BLYP gives MgCr2O4 [Cmcm] a stiffness matrix element C33 of 326 GPa, a stiffness matrix element C44 of 112 GPa and a stiffness matrix element C66 of 85.6 GPa.
PBE+U predicts that CuMnO2 [C2/m] has a stiffness matrix element C33 of 338 GPa, a stiffness matrix element C44 of 28.7 GPa and a stiffness matrix element C66 of 39.0 GPa.
revPBE+D3 predicts that perovskite calcium stannate has a stiffness matrix element C33 of 235 GPa, a stiffness matrix element C44 of 71.8 GPa and a stiffness matrix element C66 of 89.5 GPa.
r2SCAN+D3 gives inyoite (CaB3O3(OH)5·4H2O) a stiffness matrix element C33 of 55.9 GPa, a stiffness matrix element C44 of 22.2 GPa and a stiffness matrix element C66 of 14.2 GPa.
revTPSS predicts that chalcopyrite CuGaS2 [I-42d] has a stiffness matrix element C33 of 109 GPa, a stiffness matrix element C44 of 45.9 GPa and a stiffness matrix element C66 of 47.0 GPa.
r2SCANh gives rock-salt MgS [Fm-3m] a stiffness matrix element C33 of 153 GPa, a stiffness matrix element C44 of 60.9 GPa and a stiffness matrix element C66 of 60.9 GPa.
optB86b-vdW gives rocksalt zirconium carbide [Fm-3m] a stiffness matrix element C33 of 486 GPa, a stiffness matrix element C44 of 153 GPa and a stiffness matrix element C66 of 153 GPa. Experimentally, ZrC (Fm-3m) has a C44 of 159.3 GPa (single crystal, 298 K, carbon-deficient, ZrC0.89 to ZrC0.94).
r2SCAN+D4 gives CrNaSi2O6 pyroxene a stiffness matrix element C33 of 308 GPa, a stiffness matrix element C44 of 75.9 GPa and a stiffness matrix element C66 of 105 GPa.
RPBE predicts that chalcopyrite AgGaSe2 [I-42d] has a stiffness matrix element C33 of 53.9 GPa, a stiffness matrix element C44 of 22.6 GPa and a stiffness matrix element C66 of 23.9 GPa. When it is measured, the C33 is 70.7 GPa (inelastic neutron scattering), the C44 is 21.2 GPa (inelastic neutron scattering) and the C66 is 24.7 GPa (inelastic neutron scattering).
r2SCANh gives LaB6 [Pm-3m] a stiffness matrix element C33 of 497 GPa, a stiffness matrix element C44 of 95.7 GPa and a stiffness matrix element C66 of 95.7 GPa. In the lab, it shows a C44 of 84 GPa (single crystal, 200 K, ultrasonic).
revPBE+D3 predicts that half-Heusler CoHfSb has a stiffness matrix element C33 of 306 GPa, a stiffness matrix element C44 of 82.6 GPa and a stiffness matrix element C66 of 82.6 GPa.
B3LYP predicts that cubic perovskite potassium manganese fluoride [Pm-3m] has a stiffness matrix element C33 of 114 GPa, a stiffness matrix element C44 of 25.0 GPa and a stiffness matrix element C66 of 25.0 GPa. Experiment gives KMnF3 (Pm-3m) a C44 of 25.6 GPa (cubic, single crystal, Brillouin scattering).
r2SCAN0 predicts that tungsten has a stiffness matrix element C33 of 620 GPa, a stiffness matrix element C44 of 189 GPa and a stiffness matrix element C66 of 189 GPa. Experimentally, it has a C44 of 160.8 GPa (295 K, ultrasonic interferometry).
BEEF-vdW gives fcc palladium hydride a stiffness matrix element C33 of 180 GPa, a stiffness matrix element C44 of 60.4 GPa and a stiffness matrix element C66 of 60.4 GPa.
HSE06+D3 gives indium nitride a stiffness matrix element C33 of 244 GPa, a stiffness matrix element C44 of 54.5 GPa and a stiffness matrix element C66 of 60.0 GPa. Measurements on InN (P63mc) find a C33 of 265 GPa (film, grazing-incidence inelastic x-ray scattering), a C44 of 55 GPa (film, grazing-incidence inelastic x-ray scattering) and a C66 of 58 GPa (film, grazing-incidence inelastic x-ray scattering).
vdW-DF3-opt2 predicts that hexagonal chromium monohydride has a stiffness matrix element C33 of 482 GPa, a stiffness matrix element C44 of 194 GPa and a stiffness matrix element C66 of 136 GPa.
PBE gives NaLiHSiB3O8 [P21/c] a stiffness matrix element C33 of 120 GPa, a stiffness matrix element C44 of 30.0 GPa and a stiffness matrix element C66 of 27.0 GPa.
BEEF-vdW gives L12 ScAl3 [Pm-3m] a stiffness matrix element C33 of 186 GPa, a stiffness matrix element C44 of 73.8 GPa and a stiffness matrix element C66 of 73.8 GPa.
rVV10 gives chalcopyrite zinc silicon phosphide a stiffness matrix element C33 of 132 GPa, a stiffness matrix element C44 of 70.5 GPa and a stiffness matrix element C66 of 67.9 GPa.
rVV10 gives Co3Al2Si3O12 [Ia-3d] a stiffness matrix element C33 of 288 GPa, a stiffness matrix element C44 of 81.6 GPa and a stiffness matrix element C66 of 81.6 GPa.
r2SCAN predicts that alpha-titanium aluminum carbide 312 has a stiffness matrix element C33 of 319 GPa, a stiffness matrix element C44 of 129 GPa and a stiffness matrix element C66 of 150 GPa.
optB88-vdW gives corundum-type chromia a stiffness matrix element C33 of 331 GPa, a stiffness matrix element C44 of 144 GPa and a stiffness matrix element C66 of 90.7 GPa. In experiments on it, the C33 is 362 GPa (eskolaite, 298 K) and the C44 is 159 GPa (single crystal).
HSEsol gives Re2P [Pnma] a stiffness matrix element C33 of 584 GPa, a stiffness matrix element C44 of 254 GPa and a stiffness matrix element C66 of 213 GPa.
B3LYP predicts that NiCr2O4 [Fd-3m] has a stiffness matrix element C33 of 247 GPa, a stiffness matrix element C44 of 83.9 GPa and a stiffness matrix element C66 of 83.9 GPa. When it is measured, the C44 is 83.5 GPa (spinel).
r2SCAN0 gives ZrSiO4 [I41/amd] a stiffness matrix element C33 of 514 GPa, a stiffness matrix element C44 of 117 GPa and a stiffness matrix element C66 of 51.0 GPa. When it is measured, the C33 is 490 GPa (zircon, single crystal, set iii of three), the C44 is 113.1 GPa (single crystal, 295 K, adiabatic) and the C66 is 48.3 GPa (zircon, single crystal, 298 K, nonmetamict).
PBE predicts that B1 lead selenide has a stiffness matrix element C33 of 116 GPa, a stiffness matrix element C44 of 17.3 GPa and a stiffness matrix element C66 of 17.3 GPa. Measurements on it find a C44 of 15.9 GPa (300 K).
AM05 gives rocksalt vanadium nitride a stiffness matrix element C33 of 686 GPa, a stiffness matrix element C44 of 132 GPa and a stiffness matrix element C66 of 132 GPa. Measurements on VN (cubic, Fm-3m) find a C44 of 138 GPa (epitaxial single-crystal film on MgO(001), 1.2 um thick, SAW velocity directional variation).
SCAN gives wurtzite GaN [P63mc] a stiffness matrix element C33 of 419 GPa, a stiffness matrix element C44 of 102 GPa and a stiffness matrix element C66 of 115 GPa. In the lab, it shows a C33 of 398 GPa (wurtzite, single crystal, bulk), a C44 of 105 GPa (298 K) and a C66 of 122 GPa (wurtzite, Brillouin scattering).
r2SCAN+D3 predicts that sodium chloride has a stiffness matrix element C33 of 66.6 GPa, a stiffness matrix element C44 of 13.9 GPa and a stiffness matrix element C66 of 13.9 GPa. In the lab, NaCl (Fm-3m) shows a C44 of 13.3 GPa (single crystal, 295 K) and a C66 of 12.8 GPa (single crystal).
LDA predicts that NaSi3BO8 [P-1] has a stiffness matrix element C33 of 118 GPa, a stiffness matrix element C44 of 56.9 GPa and a stiffness matrix element C66 of 37.9 GPa.
PBE gives tetragonal tungsten monoboride a stiffness matrix element C33 of 567 GPa, a stiffness matrix element C44 of 225 GPa and a stiffness matrix element C66 of 251 GPa.
PBE gives orthorhombic cobalt monophosphide a stiffness matrix element C33 of 322 GPa, a stiffness matrix element C44 of 114 GPa and a stiffness matrix element C66 of 115 GPa.